Simulation summary

compound	space group	system	experiment	functional	remark	result
LaCuOTe	P4/nmm, #129	-	a = 4.181, c = 9.344 Å	DFT-r2SCAN	-	unit-cell edge length a 4.178 Å; cell parameter along the c axis 9.375 Å
Mo2Ga2C	P6_3/mmc, #194	substitutional Re on the Mo site, 1 in 16	-	DFT-r2SCAN	doubtful	substitutional energy 0.62 eV